Calculated properties

| compound | symmetry | method | remark | volume [Å^3/atom] | measured |
|---|---|---|---|---|---|
| diiron silicide | No. 189 | PET-OMat-S (machine-learned potential) | - | 11.6 | - |
| Na₃Ba₂SrAsSb₂ | No. 38 | MS0 | - | 32.8 | - |
| IrNiSi₄ | No. 166 | DFT-PBEsol | - | 14.2 | - |
| Ir₂IBr₅ | No. 1 | rev-vdW-DF2 | - | 28.2 | - |
| TiV₃B₄ | No. 8 | DFT-PBEsol | doubtful: it relaxed to a cell whose proportions differ from the given one's by over 8% | 9.2 | - |
| In3Al2PAs4 | Imm2 | DFT-r2SCAN | - | 25.5 | - |
| Zr₃AuN | No. 221 | optB86b-vdW | - | 17.4 | - |
| ScAlTe₃ | No. 148 | SevenNet-l3i5 (machine-learned potential) | - | 28.7 | - |
| MoRh₂Zn | No. 123 | DFT-r2SCAN | - | 14.0 | - |
| Sr₄Pd₂LiCuAs₄ | No. 44 | DFT-r2SCAN | - | 23.4 | - |
| barium cuprate | No. 11 | DFT-PBEsol | - | 16.1 | - |
| BaZn₂Sb₂ | No. 164 | DFT-r2SCAN | - | 29.1 | - |
| In₂Ga₂B₄AsP₇ | No. 1 | MACE-MPA-0+D3(BJ) (machine-learned potential) | - | 16.5 | - |
| Pd2Au2Cu | C2/m | EAM (force field) | - | 15.1 | - |
| La₂NiAl₄Ge₂ | No. 139 | PET-OMat-S (machine-learned potential) | - | 20.4 | - |
| Bi₂Sb₄STe₈ | No. 8 | HSE06+D3 | - | 32.1 | - |
| Sr₂Ag₃GaSn₄ | No. 115 | DFT-PBEsol | - | 24.6 | - |
| Sc₂SbSe | No. 62 | PET-OMat-S (machine-learned potential) | - | 23.6 | - |
| Ag₅Sn | No. 155 | DFT-r2SCAN | - | 18.2 | - |
| YScSi3Ge3 | C2/m | PET-OMat-S (machine-learned potential) | - | 18.9 | - |
| pyrite iridium(IV) oxide | - | DFT-r2SCAN | - | 9.8 | IrO2 (P42/mnm): volume = 10.68 Å³/atom (diffraction) |
| CsRb₃Au₄O₄ | No. 44 | MACE-MPA-0 (machine-learned potential) | - | 26.1 | - |
| V2CoNi2Si4 | P3m1 | DFT-r2SCAN | - | 13.3 | - |
| Ag₂AsS₃ | No. 44 | DFT-PBEsol | - | 21.7 | - |